cubic ordered In0.75Ga0.25P (space group P-43m, cubic)
functional: r2SCAN
density: 4.60 g/cm³
energy above competing phases: 19 meV/atom
cohesive energy: 3.35 eV/atom

rhombohedral Zn2ScSbO6 (space group R3, rhombohedral)
functional: HSE06
calculated least direct gap: 4.57 eV
density: 5.90 g/cm³
energy above competing phases: 15 meV/atom

monoclinic Sr8Mn15CdSb16 (space group Cm, monoclinic)
functional: r2SCAN+rVV10
density: 5.32 g/cm³
energy above competing phases: 2 meV/atom
cohesive energy: 3.50 eV/atom

Ta2GaC MAX phase, pH: 7
functional: a Pourbaix diagram (r2SCAN, with tabulated energies of ions and oxides)
driving force to decompose in water at pH 7 and 1.23 V: 6.79 eV per atom
share of its atoms other than O and H that dissolve or leave as gas at pH 7 and 1.23 V: 25 %
volume of the solids with oxygen that it turns into at pH 7 and 1.23 V, over its own: 1.9